crystal & symmetry & system & expt. & method & remark & result \\
\hline
ScN & Fm-3m & -2% axial strain in the [111] direction & unstrained ScN (Fm-3m): volume = 11.46 Å³/atom (diffraction) & MACE-MPA-0 (machine-learned potential) & - & volume 11 Å³ per atom \\
Ta3V & P2/m & +1.6% biaxial strain in the (001) plane, other dimensions held & - & DFT (PBEsol) & - & mean distance to the nearest neighbour 2.772 Å; shortest distance from Ta to its first shell of neighbours 2.761 Å; longest distance from Ta to its first shell of neighbours 3.345 Å \\
CaIn2Sn & P4/mmm & - & - & DFT (PBEsol) & - & density of states within about 0.2 eV of the Fermi level 0.474 states/eV per atom \\
Mo4SSe3Te4 & P3m1 & +1.6% biaxial strain in the (0001) plane & - & PET-OMat-S+D3(BJ) (machine-learned potential) & - & volume 22 Å³ per atom \\
B3 ZnO & - & - & ZnO (P63mc): Poisson's ratio = 0.36 (polycrystal, 298 K), Debye temperature = 440 K (calorimetric, adiabatic calorimetry below 20 K); ZnO (hexagonal, point group 6mm, P63mc): longitudinal speed of sound = 6.4 km/s (single crystal, extensional mode); ZnO (wurtzite, P63mc): transverse speed of sound = 2.833 km/s (single crystal, 293 K, Hill average from single-crystal constants, ultrasonic pulse) & DFT-LDA & - & Poisson's ratio (Hill average) 0.384; longitudinal speed of sound in a polycrystal 5.996 km/s; transverse speed of sound in a polycrystal 2.600 km/s; elastic Debye temperature 387.3 K \\
Pt3Ni3Ge2Si & Pm & - & - & DFT (PBEsol) & - & shortest distance from Ge to its first shell of neighbours 2.296 Å; longest distance from Ge to its first shell of neighbours 2.789 Å \\
TiNbN2 & Pmm2 & - & - & DFT (PBEsol) & - & density of states within about 0.2 eV of the Fermi level 0.603 states/eV per atom; mean Fermi velocity 2.877 10⁵ m/s; shear modulus (Hill average) 185.7 GPa; Young's modulus (Hill average) 462.0 GPa; Poisson's ratio (Hill average) 0.244; longitudinal speed of sound in a polycrystal 8.886 km/s \\
BeZnSeTe & P3m1 & +1.5% biaxial strain parallel to (0001) & - & GLLB-SC & - & electron effective mass 0.26 electron masses \\
CdI2-type TiTe2 & - & under 4 GPa pressure & TiTe2 (CdI2 type, P-3m1) at ambient pressure: density = 6.26 g/cm³ (X-ray diffraction); TiTe2 (hexagonal, P-3m1) at ambient pressure: a = 3.76 Å & PBE+D3(BJ) & - & lattice constant a 3.611 Å; lattice constant c 6.192 Å; density 7.198 g/cm³; mean distance to the nearest neighbour 2.713 Å; shortest distance from Te to its first shell of neighbours 2.713 Å; longest distance from Te to its first shell of neighbours 2.713 Å \\
ordered Ga0.4Al0.6P & I-4m2 & under 4.5 GPa pressure & - & HSE06 hybrid DFT & - & computed smallest direct gap 2.260 eV \\
Ru2IrNi & Pmm2 & +0.5% axial strain in the [100] direction & - & DFT (PBEsol) & - & volume 13 Å³ per atom \\
InGaSiO4 & C2/m & - & - & AM05 & doubtful: it includes the strain energy of another functional's geometry & formation energy -1.7 eV per atom \\
Ca3Mn2O7 & Cmcm & - & a = 19.37, b = 5.27, c = 5.27 Å (diffraction, on the paper's own axes) & DFT (PBEsol) & - & lattice constant a 18.95 Å; lattice constant b 5.322 Å; lattice constant c 5.214 Å; density 4.321 g/cm³; mean distance to the nearest neighbour 1.981 Å; shortest distance from Mn to its first shell of neighbours 1.874 Å \\
S & P3221 & - & - & r2SCAN+D3(BJ) & doubtful & lattice constant c 4.357 Å \\
Mg7Mn & Fm-3m & same cell size and shape as Mg7Ti & - & WC & - & density of states within about 0.2 eV of the Fermi level 0.690 states/eV per atom; spin polarisation near the Fermi level -37.66 %; largest spin moment on one atom 3.880 μB \\
Si2CGe & R3m & - & - & PET-OMAD-S (machine-learned potential) & - & volume 15 Å³ per atom \\